DFT results

According to LDA, Co substituting for Cu (site 2 of 3) in PtCu [P3m1] (16.7% Co) has a lattice parameter along the a axis of 2.671 Å, a unit-cell parameter c of 12.72 Å, an average nearest-neighbor distance at the 12-coordinate dopant site of 2.590 Å and a ΔV/V (per-atom volumes) of -0.398 %.

According to GGA-PBEsol, Bi substituting for In (site 3 of 3) in In3GaAl2As6 [P3m1] (1 in 9) has a lattice parameter along the a axis of 4.160 Å, a unit-cell parameter c of 20.68 Å, an average nearest-neighbor distance at the 4-coordinate dopant site of 2.796 Å and a ΔV/V (per-atom volumes) of 1.646 %.

In the lab, ZrSi (Cmcm) shows a = 3.752, b = 9.9, c = 3.749 Å (powder, Debye-Scherrer X-ray diffraction, on the paper's own axes). In the lab, ZrSi (FeB type, Pnma) shows a density of 5.65 g/cm³ (x-ray). At the GGA-PBE level, β-ZrSi shows a lattice parameter along the a axis of 3.779 Å, a unit-cell parameter b of 9.961 Å, a unit-cell parameter c of 3.765 Å, a mass per unit volume of 5.591 g/cm3, an avg. NN distance r_NN of 2.600 Å and a shortest nearest-neighbor distance of 2.451 Å.

At the GGA-PBEsol level, HfGeSi2O8 [C2] shows a lattice parameter along the a axis of 6.470 Å, a unit-cell parameter b of 10.65 Å and a unit-cell parameter c of 4.575 Å.

According to GGA-PBEsol, Mo replacing Hf in ZrHfN2 [P-3m1] (1 in 8) has a lattice parameter along the a axis of 3.123 Å, a unit-cell parameter c of 10.85 Å, an average nearest-neighbor distance at the 6-coordinate dopant site of 2.223 Å and a ΔV/V (per-atom volumes) of -0.986 %.

At the r²SCAN level, Si replacing As in wurtzite AlAs [P63mc] (1 in 24) shows a lattice parameter along the a axis of 4.006 Å, a unit-cell parameter c of 6.595 Å, an average nearest-neighbor distance at the 4-coordinate dopant site of 2.424 Å and a ΔV/V (per-atom volumes) of 0.154 %.

In experiments on GaCuS2 (I-42d), a = 5.36 Å (298 K) and the density is 4.4 g/cm³ (gallite, calculated from crystal cell). According to GGA-PBE, chalcopyrite GaCuS2 has a lattice parameter along the a axis of 5.373 Å, a unit-cell parameter c of 10.63 Å, a mass per unit volume of 4.270 g/cm3, an avg. NN distance r_NN of 2.316 Å and a shortest nearest-neighbor distance of 2.314 Å.

At the GGA-PBEsol level, Al replacing Hg in ZnHg2Te3 [C2] (1 in 8) shows a lattice parameter along the a axis of 7.420 Å, a unit-cell parameter b of 4.452 Å, a unit-cell parameter c of 10.21 Å, an average nearest-neighbor distance at the 2-coordinate dopant site of 2.662 Å and a ΔV/V (per-atom volumes) of -1.235 %.

At the r²SCAN+D3(BJ) level, Br replacing Se in WSSe [P-3m1] (1 in 8) shows a lattice parameter along the a axis of 3.223 Å, a unit-cell parameter c of 12.85 Å, an average nearest-neighbor distance at the 3-coordinate dopant site of 2.645 Å and a ΔV/V (per-atom volumes) of 0.175 %.

At the r²SCAN level, P replacing N (site 4 of 4) in Mo5W3N8 [P-6m2] (4.17% P) shows a lattice parameter along the a axis of 2.865 Å, a unit-cell parameter c of 23.12 Å, an average nearest-neighbor distance at the 6-coordinate dopant site of 2.313 Å and a ΔV/V (per-atom volumes) of 1.873 %.

According to GGA-PBEsol, GeSi3 [P3m1] has a lattice parameter along the a axis of 3.862 Å, a unit-cell parameter c of 6.381 Å, a mass per unit volume of 3.160 g/cm3, an avg. NN distance r_NN of 2.366 Å and an average distance from Ge to its 4 nearest neighbors of 2.388 Å.

In the lab, MoMnO4 (C2/m) shows a density of 4.05 g/cm³. According to GGA-PBE, wolframite-type MoMnO4 (remark: not the ground state) has a lattice parameter along the a axis of 4.763 Å, a unit-cell parameter b of 5.800 Å, a unit-cell parameter c of 4.975 Å, a mass per unit volume of 5.192 g/cm3, an avg. NN distance r_NN of 1.884 Å and an angle β between the conventional lattice vectors a and c of 90.72 deg.

According to GGA-PBEsol, a 2D form of MgSn3O4 has a lattice parameter along the a axis of 3.879 Å, a unit-cell parameter b of 7.550 Å, an avg. NN distance r_NN of 2.094 Å, a thickness d from the bottommost to the topmost atom of 2.383 Å and an average distance from Mg to its 4 nearest neighbors of 1.987 Å.

According to GGA-PBEsol, Cd replacing Bi in BiMg3 [Pm-3m] (25% Cd) has a lattice parameter along the a axis of 4.523 Å, an average nearest-neighbor distance at the 12-coordinate dopant site of 3.115 Å and a ΔV/V (per-atom volumes) of -2.581 %.

At the GGA-PBE level, S replacing O (site 2 of 6) in Zn5MgO6 [P3m1] (1 in 18) shows a lattice parameter along the a axis of 3.316 Å, a unit-cell parameter c of 15.95 Å, an average nearest-neighbor distance at the 4-coordinate dopant site of 2.272 Å and a ΔV/V (per-atom volumes) of 2.887 %.

According to r²SCAN, Zr3MoC4 [R-3m] has a lattice parameter along the a axis of 3.266 Å and a unit-cell parameter c of 31.94 Å.

At the GGA-PBEsol level, a 2D form of PbGeSe2 shows a lattice parameter along the a axis of 4.112 Å, a unit-cell parameter b of 4.333 Å, an avg. NN distance r_NN of 2.627 Å, a thickness d from the bottommost to the topmost atom of 2.753 Å and an average distance from Pb to its 5 nearest neighbors of 2.945 Å.

In the lab, ZnSe (F-43m) shows a density of 5.27 g/cm³ (300 K). At the GGA-PBE level, ZnSe [Fm-3m] shows a lattice parameter along the a axis of 5.369 Å, a mass per unit volume of 6.197 g/cm3, an avg. NN distance r_NN of 2.684 Å and an average distance from Zn to its 6 nearest neighbors of 2.684 Å.

According to PBE+D3(BJ), Sb replacing Se (site 1 of 2) in HfSeS [Cm] (11.1% Sb) has a lattice parameter along the a axis of 6.339 Å, a unit-cell parameter b of 10.98 Å, a unit-cell parameter c of 5.970 Å, an average nearest-neighbor distance at the 3-coordinate dopant site of 2.879 Å and a ΔV/V (per-atom volumes) of -0.038 %.

As measured, PtYSb (F-43m) has a = 6.538 Å (polycrystal, powder X-ray diffraction at room temperature). At the r²SCAN level, half-Heusler PtYSb shows a lattice parameter along the a axis of 6.585 Å, a mass per unit volume of 9.439 g/cm3, an avg. NN distance r_NN of 2.851 Å and a shortest nearest-neighbor distance of 2.851 Å.

According to r²SCAN, a Pb substitutional in body-centered tetragonal Sn [I4/mmm] (12.5% Pb) has a lattice parameter along the a axis of 4.070 Å, a unit-cell parameter c of 3.350 Å, an average nearest-neighbor distance at the 10-coordinate dopant site of 3.334 Å and a ΔV/V (per-atom volumes) of 2.301 %.

Experimentally, PdSi (Pnma) has a = 5.617, b = 3.391, c = 6.153 Å (diffraction, on the paper's own axes). At the GGA-PBEsol level, MnP-type PdSi [Pnma] shows a lattice parameter along the a axis of 5.576 Å, a unit-cell parameter b of 3.415 Å and a unit-cell parameter c of 6.103 Å.

At the r²SCAN level, Sn3Si8Ge [P31m] shows a lattice parameter along the a axis of 6.996 Å and a unit-cell parameter c of 6.708 Å.

According to r²SCAN, TaNb2CN2 [I4mm] has a lattice parameter along the a axis of 3.134 Å and a unit-cell parameter c of 13.40 Å.